SrLaAg2Si2 in No. 164 | PBEsol | product of resistivity and electron mean free path in the ab plane: 17.79 10⁻¹⁶ Ω m² | ρλ product along [001]: 180.2 10⁻¹⁶ Ω m² | VRH Poisson's ratio: 0.290 | aggregate compressional wave velocity VP: 4.340 km/s | transverse acoustic velocity vT in polycrystalline form: 2.360 km/s | elastic Debye temperature θD: 273.6 K
Cu2ZnSiSe2Te2 in No. 42 | PET-OMat-S+D3(BJ) (machine-learned potential) | volume per atom: 23.4 Å^3/atom
InGaAs2 in No. 25 | TASK | electronic density of states near the Fermi level (within about 0.2 eV): 0.321 states/eV per atom
BaPdO3 in No. 12 | MACE-MPA-0 (machine-learned potential) | GH: 25.83 GPa | Hill Young's modulus EH: 68.34 GPa | energy per atom referenced to the P63mc structure: 12.75 meV atom⁻¹ | VRH Poisson's ratio: 0.323 | aggregate compressional wave velocity VP: 3.991 km/s | transverse acoustic velocity vT in polycrystalline form: 2.042 km/s
B19 MoIr | SOGGA11 | volume per atom: 14.8 Å^3/atom; vs experiment: volume = 14.64 Å³/atom (diffraction)
Ti2IrGe5 in No. 21 | HSE06 (remark: doubtful: it includes the strain energy of another functional's geometry) | ΔHf: -0.31 eV atom⁻¹
ZrRhNiCu in No. 47 | HSE06 | volume per atom: 14.0 Å^3/atom
BiSbAs2 in No. 160 | LDA | compression modulus: 38 GPa
zinc blende GaAs, +2% biaxial strain parallel to (110), zero out-of-plane strain | PBEsol+D3 | E(ε) − E(0): 9.614 meV atom⁻¹ | average in-plane stress (σxx + σyy)/2 (tensile > 0): 3.253 GPa
Li2BaMg2Ge2 in R-3m | PBEsol (remark: doubtful) | ab-plane electron-phonon resistivity at 300 K: 70.43 uOhm cm | 300 K lattice-scattering resistivity along c: 74.67 uOhm cm | electron-phonon interaction constant lambda: 0.153 | average distance an electron travels between collisions at 300 K: 12.09 nm
Cs2RbTlF4 in P2/m | HSE12s | compression modulus: 27 GPa
Ge3PbC4 in No. 6 | PBEsol | average distance from the Pb site to its first coordination shell: 2.855 Å